Computed values

crystal; symmetry; case; theory; result; experimental value
Sc-Ir-Ni-In compound ScIrNiIn; F-43m; -; LDA; "density of states within about 0.2 eV of the Fermi energy 0.578 states/eV per atom; Fermi velocity averaged over the Fermi surface 4.842 10⁵ m/s"; -
ScAlSi; Cmcm; -; PBEsol; E_f -0.64 eV atom⁻¹; -
Li2AgBiBr6; R3; +2% biaxial strain in the (0001) plane; r2SCAN; "lowest optical phonon frequency at Γ (imaginary shown as negative) 37.35 cm⁻¹; relative permittivity ε_r (electronic contribution, averaged over directions) 4.340; n_∞ (orientational average) 2.083; n_e − n_o -0.014"; -
Zr2CN; Pmmn; -; r²SCAN+SOC; E_f -1.56 eV atom⁻¹; -
Ir; R-3m; -; GFN1-xTB (tight binding); average volume per atom 15.4 Å^3/atom; Ir (Fm-3m): volume 14.15 Å³/atom (diffraction)
LiScC; F-43m; +2% uniaxial strain along [111], other dimensions held; SCAN; "E(ε) − E(0) 2.296 meV atom⁻¹; axial stress under uniaxial loading (tensile positive) 3.401 GPa"; -
hafnium manganese iron phosphide (HfMnFeP2); F222; -; AM05; calculated E_gap 0.00 eV; -
scandium dioxide; C2/m; -; r2SCAN; average volume per atom 10.5 Å^3/atom; -
scheelite-type strontium molybdate; -; -; r2SCAN; average volume per atom 14.6 Å^3/atom; volume 14.59 Å³/atom (diffraction)
Li2H4O2BrI; Pmm2; -; PBEsol; average volume per atom 13.6 Å^3/atom; -
ScAsS3Se; P1; -; r2SCAN; E_f -0.79 eV atom⁻¹; -
lithium lanthanum aluminum oxide (Li2LaAlO4); I-42m; -; r2SCAN; average volume per atom 11.2 Å^3/atom; -